Calculations on Ni$_3$CoMn$_4$ (space group Im$\bar{3}$m) with r²SCAN yield an enthalpy of formation of -0.29 eV atom⁻¹.

Calculations on Hf$_5$Ca$_2$O$_{12}$ (space group C2) with HSE06 yield an atomic volume of 13.0 Å3/atom.

With derived from AMSET without the carriers' screening of phonons (r2SCAN's bands fitted to HSE06's, with spin-orbit coupling), and from the phonons' Boltzmann equation (r2SCAN+rVV10), we obtain for TaAg$_3$Te$_4$ (space group P$\bar{4}$3m) (temperature: 300, bands: hse06, carriers: holes, doping: 19) a peak p-type ZT at room temperature with the calculated lattice thermal conductivity of 0.17.

Calculations on CdCuBS$_3$ (space group Cc) with r2SCAN+rVV10 yield an enthalpy of formation of -0.51 eV atom⁻¹.

Calculations on Be$_2$PN$_3$ (space group Cmc2$_1$) with HSE06 yield a calculated band gap of 6.33 eV.

With HSE06, we obtain for Ti$_4$La$_2$O$_{11}$ (space group P2$_1$) a calculated band gap of 3.85 eV.

With r²SCAN, we obtain for MoLaN$_3$ (space group R3c) an atomic volume of 13.1 Å3/atom.

With r2SCAN with the coupling to phonons, we obtain for Tc$_4$ZrSc (space group P$\bar{3}$m1) (spin-orbit: if heavy) a γ (r2SCAN, with SOC correction if any) of 28.35 mJ/(mol K²).

With r2SCAN with the coupling to phonons, we obtain for BeNiSi (space group F$\bar{4}$3m) a Sommerfeld constant γ from r2SCAN of 5.55 mJ/(mol K²).

With HSE06, we obtain for Zn$_2$BaP$_2$ (space group I4/mmm) a calculated direct gap E$_g$^dir of 0.98 eV, a volumetric mass density of 5.10 g/cc and a ΔE vs. competing phases of 23 meV/atom.

Calculations on Cu$_3$K$_2$Se$_3$ (space group Cmc2$_1$) with r2SCAN+rVV10 yield a total magnetic moment per atom of 0.00 μ_B/atom.

With rev-vdW-DF2, we obtain for Hf$_2$Te$_3$ (space group P6$_3$/mmc) an enthalpy of formation of -0.68 eV atom⁻¹.

Calculations on GaInTlI$_3$ (space group P2$_1$/m) with HSE06, on the structure from r2SCAN+rVV10 yield an optical dielectric constant ε$_∞$ calculated with HSE06 of 7.56.

Calculations on AlGeO$_3$ (space group P$\bar{3}$1m) (carriers: both) with HSE06 with spin-orbit coupling where it matters, over all directions yield an electron band mass of 0.43 m₀.

Calculations on GeO$_2$ (germania) (space group Pbcn) with r²SCAN yield a volumetric mass density of 6.27 g/cc and a cohesive energy (E$_{coh}$) of 4.99 eV atom⁻¹. When GeO2 (phase not stated) is measured, the cohesive energy is 340.9 kcal/mol, or 4.928 eV per atom (atomization energy per formula unit). When GeO2 (rutile, P42/mnm) is measured, the density is 6.28 g/cm³ (298 K).

With r2SCAN+rVV10, we obtain for monoclinic Cs3TaSb8 (space group C2, no. 5) a volumetric mass density of 4.76 g/cc, a ΔE vs. competing phases of 87 meV/atom and a cohesive energy (E$_{coh}$) of 3.05 eV atom⁻¹.

With r²SCAN, we obtain for Ru2B3 (space group R-3m) an enthalpy of formation of -0.27 eV atom⁻¹.

Calculations on Zr$_2$ScB$_2$N$_2$ (space group R$\bar{3}$m) (spin-orbit: if heavy) with r²SCAN yield a r2SCAN resistivity of a square wire of width 8 nm at room temperature, including any spin-orbit correction of 27.3 uOhm cm.

Calculations on CuO (copper(II) oxide) (space group C2/c) with r2SCAN+U yield a maximum atomic magnetic moment μ$_{max}$ of 0.64 μ_B, a saturation magnetisation μ_0M_s of 0.00 T and a min(E$_{non}$-FM) − E$_{FM}$ of -63 meV per magnetic atom. Experiment gives CuO (monoclinic tenorite, AF1 collinear AFM phase, C2/c) an ordered moment of 0.68 μB (for Cu, neutron diffraction).

With r²SCAN, we obtain for Bi$_2$SeS$_2$ (space group R$\bar{3}$m) a volumetric mass density of 6.57 g/cc, a ΔE vs. competing phases of 38 meV/atom and a cohesive energy (E$_{coh}$) of 2.99 eV atom⁻¹.

With r2SCAN+U, we obtain for CuCsO (space group Cmcm) (temperature: 300) a κ$_L$ along c at room temperature (r2SCAN+U, phonon BTE) of 2.25 W m-1 K-1.

Calculations on IrB (iridium monoboride) (space group P$\bar{6}$m2) with r2SCAN, from the optical spectrum yield a Drude plasma frequency of 5.21 eV.

With Boltzmann equation in r2SCAN+U, we obtain for LaCr3O6 (space group C2/m) (temperature: 600) an average phonon linewidth-to-frequency ratio at 600 K from the Boltzmann transport equation with r2SCAN+U of 1.56 % and a coherence fraction κ$_C$/κ$_L$ at 600 K (r2SCAN+U, BTE) of 4.10 %.

Calculations on PbBi6O12 (space group P1) with r²SCAN yield a total magnetic moment per atom of 0.00 μ_B/atom.

Calculations on MoTiGdO$_6$ (space group P2$_1$/c) with HSE06, on the structure from r2SCAN+U, of the electrons alone, at long wavelengths yield a refractive index of 2.352 and a Δn of 0.082.

With r2SCAN+rVV10, we obtain for the (010) surface of BaSn7S8 (space group Cm) a specific surface energy of 0.51 J/m^2.

Calculations on CoAl3O6 (space group R3) with r²SCAN yield an enthalpy of formation of -2.80 eV atom⁻¹.

Calculations on half-Heusler CoNbGe with r²SCAN yield a total magnetic moment per atom of 0.00 μ_B/atom.

With r²SCAN, we obtain for the (010) facet of Pt$_3$Fe$_2$ (space group Fdd2) a specific surface energy of 1.93 J/m^2.

With r2SCAN with spin-orbit coupling, by independent particles and with the shift to G0W0's gap, where absorption reaches 1 per μm, we obtain for Au$_3$Rb$_4$Br (space group Im$\bar{3}$m) (gap: G0W0, wavelength: 589, thickness: 500) a photon energy at which the absorption coefficient reaches 1 μm⁻¹ with spin-orbit coupling of 2.82 eV.

With r2SCANh, we obtain for SnTi$_2$BaO$_6$ (space group R3m) (remark: without LO-TO splitting) a highest Γ-point phonon frequency of 816 1/cm.

Calculations on Co$_2$Si (dicobalt silicide) (space group Fm$\bar{3}$m) with r²SCAN (remark: the magnetic order is undecided) yield a total magnetic moment per atom of 0.00 μ_B/atom.